DFT results

formula & space group & system & theory & remark & result & experiment \\
\hline
indium titanium nitride (InTi$_3$N$_2$) & P6$_3$/mmc & - & r2SCAN meta-GGA & - & computed energy band gap 0.00 eV & - \\
Cu2CdSnTe4 & I-42m & interstitial Ni & the study of a defect (r2SCAN+rVV10, against HSE06's band edges) & - & defect formation energy E$_f$ (E$_F$ at midgap, most favorable chemical potentials) 1.55 eV; formation energy of the interstitial with the Fermi level at midgap, referenced to the pure element 1.23 eV & - \\
hcp Sc & P63/mmc & (10-11) surface & r2SCAN meta-GGA & - & work function 3.33 eV & Sc (P63/mmc): work function = 3.5 eV \\
cubic PbTiO$_3$ & - & - & vdW-DF-cx & - & formation enthalpy -2.43 eV atom⁻¹ & PbTiO3 (P4mm): formation enthalpy = -1194 kJ/mol (298 K, Kubaschewski's thermochemical tables) \\
Mg4Hg11MoSe16 & Fmm2 & - & r2SCAN+rVV10 & - & site magnetic moment (max.) 2.41 μB; saturation magnetization 0.00 T; spin polarization ratio at the Fermi energy (absolute value) 0.00 %; energy of the lowest non-ferromagnetic order relative to the ferromagnetic state -6 meV per magnetic atom & - \\
niobium telluride (Nb$_5$Te$_4$) & I4/m & (110)-oriented surface & RPBE & - & H adsorption energy (RPBE) 0.31 eV; N adsorption energy (RPBE) 0.35 eV; hydrogen adsorption energy minus nitrogen adsorption energy calculated with the RPBE functional -0.044 eV & - \\
Ag2InTe3 & P-1 & no spin & r2SCAN+rVV10 & - & average volume per atom 31.3 Å³/atom & - \\
manganese germanide (Mn$_3$Ge$_2$) & R-3m & (0001)-oriented surface & r2SCAN meta-GGA & on the Mn3Ge side of (0001), next to Mn & activation barrier E$_a$ for H$_2$O(ads) dissociation calculated with the r2SCAN functional 0.72 eV; r2SCAN activation energy for H$_2$O dissociation from the gas phase 0.28 eV; E$_{ads}$(dissociated H$_2$O, adjacent fragments, r2SCAN) -1.90 eV; transition-state energy E$_{TS}$ for dissociative adsorption of H$_2$O (r²SCAN) 0.278 eV & - \\
molybdenum manganese boride (Mo$_3$MnB$_4$) & Pmm2 & (001)-oriented surface & RPBE & - & H adsorption energy (RPBE) 0.021 eV; energy of adsorption of CO (GGA-RPBE) -1.38 eV; DFT-RPBE adsorption energy of atomic hydrogen minus that of CO 1.40 eV & - \\
Sc3AsTe & P21/m & (100) surface & r2SCAN+rVV10 & - & specific surface energy 1.07 J/m2 & - \\
Sr-Cu-Al compound SrCu$_3$Al$_5$ & Cmcm & - & r2SCAN meta-GGA & - & RMS Fermi velocity v$_F$,rms 6.53 10⁵ m/s; plasma frequency along the a axis 5.34 eV; plasma energy along the b direction 3.97 eV; Drude plasma frequency for E ∥ c 3.60 eV & - \\
Na4CrO5 & I4 & element: O, face: (1 1 0) & r2SCAN+U & - & surface V_O formation energy 1.05 eV & - \\
nickel rhodium silicide (Ni$_3$RhSi$_2$) & Pmc2$_1$ & (010)-oriented surface & the study of adsorption in the RPA (on RPBE's orbitals and structures) & - & RPA energy of atop CO relative to its most stable non-atop site -0.07 eV; energy of on-top H relative to its most favourable other adsorption site in the random phase approximation 0.25 eV & - \\
(110) BaZnGeSe$_4$ surface & Ama2 & - & r2SCAN+rVV10 & - & E$_{vac}$ − E$_{VBM}$ 6.01 eV & - \\
Y3GaN2 & P63/mmc & - & DFT-LDA & - & average volume per atom 17.2 Å³/atom & - \\
CdC$_4$N$_2$H$_{14}$Br$_4$ & P2$_1$/c & - & r2SCAN+D4 & - & average volume per atom 11.9 Å³/atom & - \\
Ti-Cd-Al compound TiCdAl$_2$ & P4/mmm & - & r2SCAN meta-GGA & - & formation enthalpy -0.25 eV atom⁻¹ & - \\
(111) alpha-Ca surface & - & - & r2SCAN meta-GGA & - & specific surface energy 0.50 J/m2 & - \\
La-Ir-Cd compound La$_3$IrCd$_3$ & R-3 & (14-50)-oriented surface & r2SCAN meta-GGA & - & work function 3.00 eV & - \\
(10-10) Hf$_6$CO surface & P-31c & - & r2SCAN+rVV10 & - & specific surface energy 2.16 J/m2 & - \\
sodium zinc sulfide (Na$_2$Zn$_2$S$_3$) & P2$_1$/c & - & r2SCAN+rVV10 & - & total magnetic moment per atom 0.00 Bohr magnetons per atom & - \\
Mg2ZnWO6 & R3 & - & a hybrid's calculation of manganese's light (HSE06 ΔSCF on r2SCAN+U's structure, scaled to measurement) & relaxed in a mixed state, so perhaps too high & E$_{em}$(Mn²⁺) 1.579 eV & - \\
Ge2TeSe & R-3m & (21-34) surface & r2SCAN+rVV10 & - & specific surface energy 0.39 J/m2 & - \\
strontium yttrium oxide (SrY$_2$O$_4$) & Pnma & (010)-oriented surface, atoms: as cut & r2SCAN meta-GGA & - & semilocal IP 4.72 eV; EA (semi-local DFT) 0.43 eV & - \\